First-principles data

Crystal  Symmetry  System  Method  Result  measured
monoclinic CsSb$_3$F$_{10}$  C2/m, #12  -  r²SCAN+rVV10  computed bandgap energy 2.46 eV  -
trigonal AlEuTeO$_6$  P312, #149  -  PBEsol  PBEsol E$_g$ of the non-f bands at the Hubbard-I valence 3.5 eV  -
MnCrO4  P21/c  transition: Curie  r2SCAN  ΔE (magnetically ordered → spin-disordered) 4 meV per spin; local magnetic moment ratio m$_{disordered}$/m$_{ordered}$ 96 %; pressure of the spin-disordered paramagnetic state relative to the magnetically ordered state -0.9 GPa  -
monoclinic TaAlMg$_2$N$_4$  P2/m, #10  -  HSE06  computed bandgap energy 1.60 eV  -
trigonal Cr$_3$CsO$_8$  P$\bar{3}$m1, #164  -  r²SCAN+U  computed bandgap energy 1.85 eV  -
monoclinic S$_2$O$_2$Cl$_6$  P2/c, #13  -  r²SCAN+D4  computed bandgap energy 3.08 eV  -
SbAsTe3  P1  -  r²SCAN+rVV10  heat of formation -0.01 eV/atom  -
MgAu2  I4/mmm  -  r2SCAN  magnetic moment per atom 0.00 Bohr magnetons per atom  -
CrAlSi  P3212  -  r2SCAN  heat of formation -0.17 eV/atom  -
Li2Ge2Se5  C2  -  r2SCAN  ρ$_{calc}$ 4.00 g cm⁻³; E$_{compound}$ − E$_{competing}$ phases 28 meV atom⁻¹; cohesive energy per atom 3.30 eV/atom  -
monoclinic NiMnO$_4$H$_2$  P2$_1$/c, #14  -  r2SCAN  magnetic moment per atom 0.12 Bohr magnetons per atom  -
PaO2I  P-3m1  -  HSE06  computed bandgap energy 1.17 eV  -
trigonal BeSbF$_5$  P$\bar{3}$m1, #164  -  r²SCAN+rVV10  heat of formation -2.80 eV/atom  -
KAg4F3  P-3m1  -  r2SCAN  ρ$_{calc}$ 5.96 g cm⁻³; E$_{compound}$ − E$_{competing}$ phases 60 meV atom⁻¹; cohesive energy per atom 3.18 eV/atom; N(E$_F$) 0.10 per eV per atom  -
BaFeO2  P4/mmm  -  r2SCAN  heat of formation -2.14 eV/atom  -
hexagonal LaBr3  P63/m  -  r²SCAN+rVV10  computed E$_g$^dir 3.61 eV  optical gap = 5.4 eV (10 K, synchrotron luminescence excitation spectra)
tetragonal BaTl$_4$SBr$_4$  I4/m, #87  -  DD-r²SCANH with spin-orbit coupling  computed bandgap energy 3.53 eV  -
Hg3Au2S4  P-42c  -  r²SCAN+rVV10  heat of formation -0.14 eV/atom  -
rhombohedral BiRbF$_6$  R$\bar{3}$, #148  -  PBE0  computed E$_g$^dir 6.36 eV; ρ$_{calc}$ 4.61 g cm⁻³  -
cubic In$_2$Na  Fd$\bar{3}$m, #227  -  r2SCAN  ρ$_{calc}$ 5.13 g cm⁻³; E$_{compound}$ − E$_{competing}$ phases 39 meV atom⁻¹; cohesive energy per atom 2.12 eV/atom; N(E$_F$) 0.49 per eV per atom  -
La2CuGaO6  I4/m  -  r2SCAN  computed bandgap energy 0.80 eV  -
tetragonal Hf$_2$MnO$_6$  P4$_2$/mnm, #136  -  PBE  V/N 11.7 Å^3/atom  -
Na5P3S10  C2  -  HSE06  computed bandgap energy 3.25 eV  -
costibite CoSbS  Pmn21  -  PBE  heat of formation -0.35 eV/atom  -